## BiSbTe3, atomically thin sheet
PBEsol results
lattice constant a: 4.290 Å
mean distance to the nearest neighbour: 3.039 Å
height between the outermost atoms: 7.431 Å
shortest distance from Sb to its first shell of neighbours: 2.989 Å
longest distance from Sb to its first shell of neighbours: 3.147 Å

## strontium europium titanium oxide (SrEuTi2O6) (Fm-3m, No. 225), at 6 gigapascals
PBEsol results
lattice constant a: 7.697 Å
density: 6.282 g/cm³
mean distance to the nearest neighbour: 2.084 Å
shortest distance from O to its first shell of neighbours: 1.924 Å
longest distance from O to its first shell of neighbours: 1.924 Å
change in volume: -2.925 %

## magnesium oxide (MgO), (111) biaxial strain, ε = +3%
PBEsol results
lattice constant a: 4.279 Å
density: 3.419 g/cm³
mean distance to the nearest neighbour: 2.140 Å
shortest distance from O to its first shell of neighbours: 2.140 Å
longest distance from O to its first shell of neighbours: 2.140 Å
strain normal to the (111) plane: -1.085 %
experimental value: unstrained MgO (Fm-3m): a = 4.211 Å (powder, 294 K, Debye-Scherrer X-ray diffraction), density 3.58 g/cm³ (Irtran 5)

## cotunnite-type BaH2
PBEsol results
lattice constant a: 6.632 Å
lattice constant b: 4.110 Å
lattice constant c: 7.703 Å
density: 4.408 g/cm³
mean distance to the nearest neighbour: 2.626 Å
experimental value: a = 6.81, b = 4.168, c = 7.87 Å (powder X-ray diffraction, on the paper's own axes), density 4.16 g/cm³

## Na2BiSbO6 (R3)
r2SCAN results
lattice constant a: 5.458 Å
lattice constant c: 15.82 Å
density: 5.771 g/cm³
mean distance to the nearest neighbour: 2.078 Å
shortest distance from Bi to its first shell of neighbours: 2.100 Å
longest distance from Bi to its first shell of neighbours: 2.144 Å

## Pb2Sn2S3Se (R3m)
PBE results
lattice constant a: 4.228 Å
lattice constant c: 41.57 Å
density: 6.403 g/cm³
mean distance to the nearest neighbour: 2.939 Å
shortest distance from Se to its first shell of neighbours: 2.969 Å
longest distance from Se to its first shell of neighbours: 3.145 Å

## cadmium manganese zinc sulfide (Cd2MnZnS4) (Cm, No. 8)
PBE results
lattice constant a: 13.45 Å
lattice constant b: 4.045 Å
lattice constant c: 7.014 Å
density: 4.182 g/cm³
mean distance to the nearest neighbour: 2.424 Å
β of the conventional cell: 99.91 °

## InB2AlP4 (Amm2)
PBEsol results
lattice constant a: 3.514 Å
lattice constant b: 7.029 Å
lattice constant c: 21.49 Å
density: 3.596 g/cm³
mean distance to the nearest neighbour: 2.132 Å
shortest distance from B to its first shell of neighbours: 2.025 Å

## tin vanadium oxide (Sn3V2O8), atomically thin sheet
PBE results
lattice constant a: 6.682 Å
lattice constant b: 9.939 Å
mean distance to the nearest neighbour: 1.823 Å
height between the outermost atoms: 4.928 Å
shortest distance from O to its first shell of neighbours: 1.712 Å
longest distance from O to its first shell of neighbours: 1.762 Å

## TlIn3SbBi3 (Amm2, No. 38)
PBE results
lattice constant a: 4.967 Å
lattice constant b: 10.01 Å
lattice constant c: 9.954 Å
density: 8.707 g/cm³
mean distance to the nearest neighbour: 3.163 Å
shortest distance from Sb to its first shell of neighbours: 3.192 Å

## lead zirconium titanium oxide (Pb2ZrTiO6) (Pmm2, No. 25), (010) biaxial strain, ε = +2.25%
PBEsol results
lattice constant a: 4.098 Å
lattice constant b: 7.811 Å
lattice constant c: 4.370 Å
density: 7.710 g/cm³
mean distance to the nearest neighbour: 2.030 Å
shortest distance from Pb to its first shell of neighbours: 2.449 Å

## ordered Ta1.5Nb0.5O5 (Pmm2, No. 25), (100) biaxial strain, ε = +2%
PBE results
lattice constant a: 3.845 Å
lattice constant b: 7.569 Å
lattice constant c: 6.359 Å
density: 7.140 g/cm³
mean distance to the nearest neighbour: 1.944 Å
shortest distance from Nb to its first shell of neighbours: 1.893 Å

## scandium indium aluminum nitride (Sc2InAlN4) (C2/m, No. 12), +0.8% [100] uniaxial strain
PBE results
lattice constant a: 10.44 Å
lattice constant b: 3.178 Å
lattice constant c: 5.517 Å
density: 5.318 g/cm³
mean distance to the nearest neighbour: 2.176 Å
shortest distance from In to its first shell of neighbours: 2.267 Å

## InSbTe3 (C2/m, No. 12)
r2SCAN+D3(BJ) results
lattice constant a: 20.54 Å
lattice constant b: 4.248 Å
lattice constant c: 7.358 Å
density: 6.457 g/cm³
mean distance to the nearest neighbour: 2.967 Å
β of the conventional cell: 97.07 °

## VAu2Cu (Fmmm)
PBE results
lattice constant a: 5.698 Å
lattice constant b: 5.732 Å
lattice constant c: 15.54 Å

## Hf2ZrSiSe8 (Amm2, No. 38), at 1 gigapascals
PBE+D3(BJ) results
lattice constant a: 5.215 Å
lattice constant b: 7.405 Å
lattice constant c: 14.89 Å
density: 6.401 g/cm³
mean distance to the nearest neighbour: 2.512 Å
shortest distance from Hf to its first shell of neighbours: 2.539 Å

## ordered Hf0.5Ti0.5O2 (C2, No. 5), (001) biaxial strain, ε = +2%
PBEsol results
lattice constant a: 5.597 Å
lattice constant b: 5.604 Å
lattice constant c: 5.590 Å
density: 6.295 g/cm³
mean distance to the nearest neighbour: 1.924 Å
shortest distance from Ti to its first shell of neighbours: 1.865 Å
experimental value: unstrained Hf0.5Ti0.5O2 (Pbcn): density 7.21 g/cm³

## intermetallic RuFe (Cmmm, No. 65)
PBE results
lattice constant a: 2.862 Å
lattice constant b: 4.376 Å
lattice constant c: 4.235 Å
density: 9.824 g/cm³
mean distance to the nearest neighbour: 2.556 Å

## intermetallic Pt3Cu (Pmmm, No. 47)
PBE results
lattice constant a: 2.766 Å
lattice constant b: 3.916 Å
lattice constant c: 5.485 Å
density: 18.14 g/cm³
mean distance to the nearest neighbour: 2.710 Å
shortest distance from Cu to its first shell of neighbours: 2.742 Å

## tin platinum selenide (SnPtSe4), atomically thin sheet
PBEsol results
lattice constant a: 3.754 Å
lattice constant b: 6.486 Å
mean distance to the nearest neighbour: 2.539 Å
height between the outermost atoms: 3.000 Å

## molybdenum aluminum silicide (Mo6AlSi) (Pm-3, No. 200)
PBE results
lattice constant a: 4.939 Å
density: 8.693 g/cm³
mean distance to the nearest neighbour: 2.528 Å

## niobium molybdenum sulfide (NbMoS4) (P-6m2, No. 187)
PBE+D3(BJ) results
lattice constant a: 3.224 Å
lattice constant c: 11.95 Å
density: 4.897 g/cm³
mean distance to the nearest neighbour: 2.432 Å
shortest distance from Nb to its first shell of neighbours: 2.448 Å
longest distance from Nb to its first shell of neighbours: 2.448 Å

## GeBiSbTe4, atomically thin sheet, +4% in-plane uniaxial strain perpendicular to the shortest lattice vector
PBE results
lattice constant a: 4.292 Å
lattice constant b: 7.806 Å
mean distance to the nearest neighbour: 3.020 Å
height between the outermost atoms: 10.83 Å
shortest distance from Te to its first shell of neighbours: 2.996 Å
longest distance from Te to its first shell of neighbours: 3.278 Å

## cesium manganese phosphide (CsMn2P2) (I4/mmm, No. 139), (001) biaxial strain, ε = -0.8%
PBEsol results
lattice constant a: 3.727 Å
lattice constant c: 14.57 Å
density: 5.001 g/cm³
mean distance to the nearest neighbour: 2.510 Å
shortest distance from Mn to its first shell of neighbours: 2.249 Å
longest distance from Mn to its first shell of neighbours: 2.249 Å
experimental value: unstrained CsMn2P2 (I4/mmm): a = 4.095, c = 14.204 Å (298 K, X-ray powder diffraction)

## intermetallic AuCu5Sn6 (P-3m1, No. 164), at 4 gigapascals
r2SCAN results
lattice constant a: 4.122 Å
lattice constant c: 15.14 Å
density: 9.148 g/cm³
mean distance to the nearest neighbour: 2.581 Å
shortest distance from Sn to its first shell of neighbours: 2.663 Å
longest distance from Sn to its first shell of neighbours: 2.792 Å

## barium lead zirconium oxide (BaPbZr2O6) (Pmm2, No. 25)
PBEsol results
lattice constant a: 4.166 Å
lattice constant b: 8.325 Å
lattice constant c: 4.202 Å
density: 7.098 g/cm³
mean distance to the nearest neighbour: 2.180 Å
shortest distance from Zr to its first shell of neighbours: 2.012 Å

## Al3GaN2As2 (Fmm2, No. 42)
PBE results
lattice constant a: 7.050 Å
lattice constant b: 7.272 Å
lattice constant c: 10.18 Å
density: 4.182 g/cm³
mean distance to the nearest neighbour: 2.107 Å
shortest distance from Ga to its first shell of neighbours: 2.168 Å

## zirconium nitride (ZrN) (P6_3/mmc, No. 194), -0.5% [0001] uniaxial strain
PBEsol results
lattice constant a: 3.166 Å
lattice constant c: 5.410 Å
density: 7.441 g/cm³
mean distance to the nearest neighbour: 2.274 Å
shortest distance from N to its first shell of neighbours: 2.274 Å
longest distance from N to its first shell of neighbours: 2.274 Å
experimental value: unstrained ZrN (rock-salt (B1), Fm-3m): density 7.34 g/cm³ (theoretical density from lattice constant)

## yttrium copper cobalt phosphide (YCuCoP2) (I-4m2, No. 119)
PBE results
lattice constant a: 3.862 Å
lattice constant c: 9.669 Å
density: 6.295 g/cm³
mean distance to the nearest neighbour: 2.431 Å
shortest distance from Y to its first shell of neighbours: 2.973 Å
longest distance from Y to its first shell of neighbours: 3.094 Å

## lanthanum scandium oxide (LaScO3) (P3m1, No. 156)
r2SCAN results
lattice constant a: 3.697 Å
lattice constant c: 5.865 Å
density: 5.545 g/cm³
mean distance to the nearest neighbour: 2.195 Å
shortest distance from La to its first shell of neighbours: 2.351 Å
longest distance from La to its first shell of neighbours: 2.772 Å
experimental value: LaScO3 (perovskite, Pnma): density 5.786 g/cm³ (from unit-cell volume)

## titanium niobium nitride (TiNb2N3) (Immm, No. 71)
PBE results
lattice constant a: 3.067 Å
lattice constant b: 4.363 Å
lattice constant c: 9.334 Å
density: 7.332 g/cm³
mean distance to the nearest neighbour: 2.149 Å
shortest distance from Nb to its first shell of neighbours: 2.187 Å

## Mn (P4_132, No. 213)
PBEsol results
lattice constant a: 5.942 Å
density: 8.695 g/cm³
mean distance to the nearest neighbour: 2.327 Å
experimental value: Mn (alpha, I-43m): density 7.44 g/cm³ (293 K)